Simulation summary

Formula  Symmetry  Case  Functional  Remark  Result  experiment
MoSi7C8  P3m1  Ge substituting for Si (site 3 of 7), 4.76% Ge  r²SCAN  -  a 3.094 Å; cell parameter along the c axis 20.67 Å; ⟨d_NN⟩ (dopant site, 4-fold coordination) 1.963 Å; per-atom volume change ΔV/V_0 0.584 %  -
uranium(IV) oxysulfide  No. 129  As_S, on 1 of 8 sublattice sites  PBEsol  -  a 3.744 Å; cell parameter along the c axis 6.650 Å; ⟨d_NN⟩ (dopant site, 13-fold coordination) 3.042 Å; per-atom volume change ΔV/V_0 0.624 %  -
TaSiC2  No. 115  -  r²SCAN  -  a 3.231 Å; cell parameter along the c axis 9.357 Å  -
CaMg2Rh  Pnma  -  r²SCAN  -  a 7.860 Å; lattice constant b 7.803 Å; cell parameter along the c axis 5.692 Å  -
K2MnSe2  No. 72  -  r²SCAN  not the ground state  a 7.086 Å; lattice constant b 13.24 Å; cell parameter along the c axis 6.525 Å  a = 7.166, b = 13.193, c = 6.44 Å (diffraction, on the paper's own axes)
In2Ga4AlSb7  No. 44  Sn_Sb (next to 1 Ga and 3 In), on 1 of 14 sublattice sites  r²SCAN  -  a 4.373 Å; lattice constant b 31.14 Å; cell parameter along the c axis 6.295 Å; ⟨d_NN⟩ (dopant site, 4-fold coordination) 2.745 Å; per-atom volume change ΔV/V_0 -0.114 %  -
KCrS2O8  No. 147  -  r²SCAN  -  a 4.770 Å; cell parameter along the c axis 8.020 Å  a = 4.746, c = 7.971 Å (1.4 K, neutron powder diffraction)
MgHN  No. 40  C_N, on 1 of 16 sublattice sites  r²SCAN  -  a 5.524 Å; lattice constant b 4.603 Å; cell parameter along the c axis 4.567 Å; mean shortest interatomic distance from the doping site 1.110 Å; per-atom volume change ΔV/V_0 1.305 %  -
LuBi2O4At  No. 123  Pb_Bi, on 1 of 8 sublattice sites  r²SCAN  -  a 3.875 Å; cell parameter along the c axis 10.30 Å; ⟨d_NN⟩ (dopant site, 4-fold coordination) 2.382 Å; per-atom volume change ΔV/V_0 3.786 %  -
delafossite AgAlO2  R-3m  Br substituting for O, 1 in 14  r²SCAN  -  a 2.907 Å; cell parameter along the c axis 19.46 Å; ⟨d_NN⟩ (dopant site, 4-fold coordination) 2.464 Å; per-atom volume change ΔV/V_0 7.862 %  -
Pd6Sb2P  P-62m  -  r²SCAN  -  a 6.907 Å; cell parameter along the c axis 3.609 Å; ρ 10.17 g/cc; mean distance to the closest neighbouring atom 2.563 Å; shortest interatomic distance 2.466 Å  -
ScZn2Ga  No. 123  -  r²SCAN  -  a 4.002 Å; cell parameter along the c axis 4.104 Å  -
RaB2SnO6  R-3  -  HSE06  -  a 5.067 Å; cell parameter along the c axis 18.05 Å  -
cadmium indium oxide  No. 141  H_O, on 1 of 16 sublattice sites  r²SCAN  -  a 6.547 Å; cell parameter along the c axis 9.279 Å; ⟨d_NN⟩ (dopant site, 4-fold coordination) 2.316 Å; per-atom volume change ΔV/V_0 1.319 %  -
In3AlP4  I-42m  Ga substituting for In (site 1 of 2), 1 in 12  r²SCAN  -  a 5.769 Å; cell parameter along the c axis 11.49 Å; ⟨d_NN⟩ (dopant site, 4-fold coordination) 2.396 Å; per-atom volume change ΔV/V_0 -1.444 %  -
Sr3LaRuZnO8  No. 38  -  HSE06  -  a 5.562 Å; lattice constant b 5.549 Å; cell parameter along the c axis 12.56 Å; ρ 5.965 g/cc; mean distance to the closest neighbouring atom 2.106 Å; average distance from Sr to the nearest atom 2.454 Å  -
2H-niobium(IV) selenide  -  Cl_Se, on 1 of 16 sublattice sites  r2SCAN+D3(BJ)  -  a 3.448 Å; cell parameter along the c axis 12.94 Å; ⟨d_NN⟩ (dopant site, 3-fold coordination) 2.609 Å; per-atom volume change ΔV/V_0 -0.408 %  -
Sr2Ag3GaAl4  No. 115  Zr_Sr, 25% Zr substitution  r²SCAN  -  a 4.384 Å; cell parameter along the c axis 10.79 Å; ⟨d_NN⟩ (dopant site, 16-fold coordination) 3.315 Å; per-atom volume change ΔV/V_0 -4.668 %  -
Cs2SiH6  No. 225  Al_Si, on 1 of 8 sublattice sites  r²SCAN  -  a 8.563 Å; ⟨d_NN⟩ (dopant site, 6-fold coordination) 1.738 Å; per-atom volume change ΔV/V_0 1.414 %  -
Zr2TiGeO8  Cmm2  P substituting for O (site 1 of 4), 1 in 16  r²SCAN  -  a 6.569 Å; lattice constant b 6.785 Å; cell parameter along the c axis 6.338 Å; ⟨d_NN⟩ (dopant site, 3-fold coordination) 2.387 Å; per-atom volume change ΔV/V_0 3.634 %  -
V3Al  No. 223  Ge_Al, 25% Ge substitution  r²SCAN  -  a 4.772 Å; ⟨d_NN⟩ (dopant site, 12-fold coordination) 2.661 Å; per-atom volume change ΔV/V_0 -0.669 %  -
Hf3Co2Zn3  No. 157  Ni_Co, on 1 of 6 sublattice sites  r²SCAN  -  a 6.749 Å; cell parameter along the c axis 3.258 Å; ⟨d_NN⟩ (dopant site, 9-fold coordination) 2.634 Å; per-atom volume change ΔV/V_0 0.252 %  -
CdHg2S3  No. 44  -  HSE06  -  a 4.184 Å; lattice constant b 12.54 Å; cell parameter along the c axis 5.904 Å; ρ 6.539 g/cc; mean distance to the closest neighbouring atom 2.554 Å; shortest interatomic distance 2.548 Å  -
double perovskite caesium sodium bismuth chloride  -  I_Cl, on 1 of 18 sublattice sites  HSE06  -  a 11.07 Å; ⟨d_NN⟩ (dopant site, 2-fold coordination) 3.063 Å; per-atom volume change ΔV/V_0 2.736 %  -